With HSE06, we obtain for tetragonal HfRu4Zn2Ge (P4/mmm, no. 123) a volume of 14.2 Å³/atom.
With r2SCAN, we obtain for FeB4 (Pnnm) a volume of 7.1 Å³/atom. As measured, it has a volume of 7.28 Å³/atom (diffraction).
Calculations on cubic Cu3BiTe4 (P-43m, no. 215) with MACE-MPA-0 (machine-learned potential) yield a volume of 29.5 Å³/atom.
With r²SCAN+rVV10, we obtain for rhombohedral Ge3Bi2Te6 (R3m, no. 160) a volume of 30.5 Å³/atom. In the lab, it shows a volume of 28.37 Å³/atom (diffraction).
With r²SCAN+D3(BJ), we obtain for HfPtTe4 (C2/m) a volume of 29.4 Å³/atom.
With r²SCAN+rVV10, we obtain for triclinic C6H12O6Re2S2 (P-1, no. 2) (at a pressure of 8 GPa) a volume of 8.4 Å³/atom. Measurements on C6H12O6Re2S2 (P-1) at ambient pressure find a volume of 11.32 Å³/atom (173 K, diffraction).
Calculations on BaAu2AlSn (P4/nmm) (at 0.5 GPa) with TM yield a volume of 23.6 Å³/atom.
Calculations on trigonal Co2AuCu2In (P3m1, no. 156) (at a pressure of 16 GPa) with MACE-MPA-0 (machine-learned potential) yield a volume of 13.0 Å³/atom.
Calculations on K6AsBi (P-6m2) (-0.5% biaxial strain in the (10-10) plane) with PBEsol yield a volume of 40.2 Å³/atom.
With LDA, we obtain for tetragonal CdHfF6 (P4/mmm, no. 123) (biaxially strained by -0.75% in the (001) plane) a volume of 18.3 Å³/atom.
With HSE06, we obtain for alpha-Ga2O3 (R-3c) a volume of 9.7 Å³/atom. When Ga2O3 (C2/m) is measured, the volume is 10.44 Å³/atom (273 K, diffraction).
Calculations on tetragonal BaTiP2 (P4/nmm, no. 129) with r2SCAN yield a volume of 25.6 Å³/atom.